a hydrogen-like model (on r2SCAN's band mass) predicts that interstitial Na in BiTaO4 in P-1 (remark: a hydrogen-like estimate) has a donor ionisation energy (EC − ED) of 0.01 eV and an ionisation energy of the defect's deepest level with respect to the closer band edge of 0.01 eV.
r2SCAN+U+rVV10 gives a (111) slab of tetragonal BiNiO4 in I41md (remark: may be polar) a surface energy of 1.18 J/m^2.
DFT-r2SCAN gives triclinic CsSnS3 in P-1 a formation energy per atom of -0.86 eV per atom.
DFT-HSE06 gives CdBe4Te5 in I-4m2 a calculated direct gap Eg^dir of 2.50 eV.
a hybrid's calculation of manganese's light (HSE06 ΔSCF on r2SCAN+U's structure, scaled to measurement) predicts that monoclinic Ca2(C2O4)Cl2·2H2O in C2/m has a luminescence energy of divalent manganese of 2.251 eV.
DFT-r2SCAN predicts that a (100) slab of monoclinic niobium(III) oxide in C2/c has a r2SCAN E_ads(CH4, molecular) of -0.22 eV.
DFT-r2SCAN predicts that hexagonal EuAl12O19 in P63mc has a formation energy per atom of -3.31 eV per atom.
DFT-r2SCAN predicts that tetragonal Tb2OsAl4Si2 in I4/mmm has a ρ of 6.53 g/cm3, an energy relative to competing phases of 13 meV atom⁻¹ and a DOS at the Fermi level of 0.37 per eV per atom.
DFT-r2SCAN gives a (321) slab of cubic Cd3Zn12CoSe16 in I-43m (remark: may be polar) a surface energy of 0.60 J/m^2.
DFT-r2SCAN predicts that monoclinic tin(II) phosphite in Cc has a magnetic moment per atom of 0.00 μB per atom.
DFT-r2SCAN gives a H_i center in tetragonal Pd6PbBi in P4/mmm a single-atom hydrogen binding energy in the host of -0.10 eV, an effective volume of one added hydrogen atom of 1.7 Å3 and a change in the cell's net magnetic moment due to a single hydrogen interstitial of 0.00 Bohr magnetons.
PBE0 gives triclinic AgHf14ZrO32 in P1 a formation energy per atom of -3.35 eV per atom.
DFT-r2SCAN gives Sc2Pd21P6 in Fm-3m a B0 of 176 GPa.
DFT-r2SCAN gives the (100) surface of Pd3Te2 in Cmcm a work function of 4.71 eV.
r2SCAN+rVV10 gives rhombohedral Pd3InSnSe2 in R-3m a ρ of 8.61 g/cm3, an energy relative to competing phases of 106 meV atom⁻¹, a cohesive energy of 4.01 eV per atom and a DOS at the Fermi level of 0.59 per eV per atom.
DFT-r2SCAN predicts that orthorhombic Ti3Br in Cmcm (spin-restricted) has a formation energy per atom of -0.09 eV per atom.
DFT-r2SCAN predicts that Mn4Fe2Ga3 in P-3m1 has a magnetic moment per atom of 2.10 μB per atom.
DFT-r2SCAN gives AlB2-type calcium diboride an atomic volume of 12.2 Å3/atom.
DFT-r2SCAN gives monoclinic Mg2Ag5Cd5 in C2/m a B0 of 76 GPa.
DFT-HSE06 predicts that monoclinic Ca(SeCN)2 in C2/c has a magnetic moment per atom of 0.00 μB per atom.
r2SCAN+rVV10 gives Ta3Se4 in P63/m a calculated band-gap energy of 0.00 eV.
a hydrogen-like model (on r2SCAN+rVV10's band mass) gives a Mg_In center in CuAu-ordered InGaSb2 (remark: a hydrogen-like estimate) a defect acceptor level above the valence band edge of 0.02 eV and an ionisation energy of the defect's deepest level with respect to the closer band edge of 0.02 eV.
r2SCANh predicts that orthorhombic Sr15PdGe16O48 in Imm2 has an atomic volume of 10.9 Å3/atom.
DFT-r2SCAN predicts that Sr2V5O9 in P4/mmm has a magnetic moment per atom of 0.01 μB per atom.
the RPA on parting layers (on PBEsol's orbitals, with r2SCAN+rVV10's spacing and relaxation) predicts that trigonal Mg2Ga2SeS4 in P-3m1 has a RPA exfoliation energy of 13.4 meV Å⁻².
HSE06+D3 predicts that tetragonal CsBrF in I4/mmm has an atomic volume of 29.7 Å3/atom.
DFT-r2SCAN gives tetragonal Fe3Zn2 in I4/mmm a weighted surface energy of the Wulff shape of 1.50 J/m^2, a proportion of the equilibrium particle surface occupied by the dominant facet type of 33 %, a flatness of the equilibrium crystal shape of 1.407, a crystal elongation from the Wulff construction of 1, a sphericity of the Wulff shape of 0.90 and a 5 nm particle formation energy of 0.198 eV per atom.
RPBE gives a (130) slab of orthorhombic Ca2ZnAs2 in Cmc21 a nitrogen adsorption energy calculated with the RPBE functional of 1.02 eV.
DFT-r2SCAN predicts that orthorhombic ScZr2NbC4 in Cmmm has a B0 of 232 GPa.
DFT-r2SCAN gives monoclinic Fe5Ni2 in C2/m a formation energy per atom of -0.02 eV per atom.
DFT-r2SCAN gives kappa-Hf9W4Fe (remark: the magnetic order is undecided) a maximum atomic magnetic moment μ_max of 1.29 Bohr magnetons, a saturation magnetization of 0.00 T, an unsigned degree of spin polarisation at EF of 0.00 % and an energy of the lowest non-ferromagnetic order relative to the ferromagnetic state of -2 meV per magnetic atom.
DFT-HSE06 gives orthorhombic perovskite SmRhO3 (remark: 4f levels left out) a calculated direct gap Eg^dir of 2.40 eV.